formula & space group & case & theory & remark & result & experiment \\
\hline
orthorhombic AsMg$_{3}$P & Cmme, orthorhombic & - & DFT (PBE) & - & lattice constant a 8.529 Å; lattice constant b 8.768 Å; lattice constant c 6.115 Å; density 2.597 g/cm³; mean distance to the nearest neighbour 2.624 Å; shortest distance from As to its first shell of neighbours 2.677 Å & - \\
cubic BiSb (bismuth antimonide) & F$\bar{4}$3m, cubic & - & MACE-MPA-0 (machine-learned potential) & - & volume 46.2 Å³ per atom & - \\
Pb2Sn2Se3S & I4/mmm & at 1 GPa & LAK & - & calculated band gap 0.00 eV & - \\
monoclinic CoGePtSi & Pm, monoclinic & - & DFT (PBEsol) & - & energy of formation -0.56 eV per atom & - \\
orthorhombic Sr$_{2}$SnS$_{4}$ (strontium tin sulfide) & Ama2, orthorhombic & - & r2SCAN meta-GGA & - & volume 27.3 Å³ per atom & volume 26.61 Å³/atom (diffraction) \\
cubic Li$_{6}$CdCl$_{8}$ (lithium cadmium chloride) & Fm$\bar{3}$m, cubic & - & RPBE & - & bulk modulus 20 GPa & - \\
monoclinic Co$_{2}$PtNiSi$_{4}$ (cobalt platinum nickel silicide) & Pm, monoclinic & - & MACE-MPA-0 (machine-learned potential) & - & shear modulus (Hill average) 83.43 GPa; Young's modulus (Hill average) 217.4 GPa & - \\
orthorhombic Ta$_{2}$O$_{5}$ (tantalum oxide) & Cmmm, orthorhombic & -0.8% equibiaxial strain in (001) & DFT (PBEsol) & doubtful & mean electron mass 0.37 electron masses & - \\